Computed values

## Fe3NiAl4 (#123)
DFT-r2SCAN results
bulk elastic modulus: 143 GPa

## alpha-cristobalite SiO2 (#92)
DFT-HSE06 results
calculated direct gap E_g^dir: 7.63 eV
experiment: SiO2 (P42/mnm): optical gap = 8.75 eV (single crystal, 290 K, optical absorption threshold)

## Ca2PbZrO6 (#148)
DFT-r2SCAN results
bulk elastic modulus: 128 GPa

## Na2HfAs2 (#72)
a learned potential, on a structure that the potential relaxed and DFT didn't results
equilibrium volume V_0 from ML force field relaxation only (no DFT relaxation): 27.49 Å³/atom
formation energy from a machine-learning potential on its own relaxed structure without DFT relaxation: -0.670 eV per atom
energy relative to competing phases from a machine-learning potential, on a geometry optimized with the potential but not with DFT: 131 meV/atom

## SiTe2 (#72)
DFT-r2SCAN results
V/N: 37.6 Å³/atom

## Hf6ON2 (P-31m)
DFT-r2SCAN results
bulk elastic modulus: 189 GPa

## wurtzite AlAs (P63mc), Ge on As's site
r2SCAN+rVV10, against HSE06's band edges results
acceptor level above the VBM: 0.25 eV
distance of the deepest charge transition level from the closer band edge: 0.25 eV
acceptor PL peak energy: 2.00 eV
classical carrier capture barrier ΔE_b: 7.01 eV

## ordered Hf0.4Zr0.2Ti0.4OsIrAl (#119)
DFT-r2SCAN results
V/N: 14.9 Å³/atom

## Sc5N7 (#123)
r2SCAN+rVV10 results
crystallographic density D_x: 3.63 g/cm³
E_hull (compound itself excluded from the hull): 113 meV/atom
cohesive energy E_c: 6.33 eV per atom
D(E_F): 0.02 per eV per atom

## LiAuIn3Pb (#63)
DFT-r2SCAN results
V/N: 24.8 Å³/atom

## TaRhTe2 (P2/c)
DFT-r2SCAN results
crystallographic density D_x: 8.76 g/cm³
cohesive energy E_c: 4.92 eV per atom
D(E_F): 0.254 per eV per atom

## Sr6Ce2O9 (C2/m)
DFT-HSE06 results
calculated band-gap energy: 1.74 eV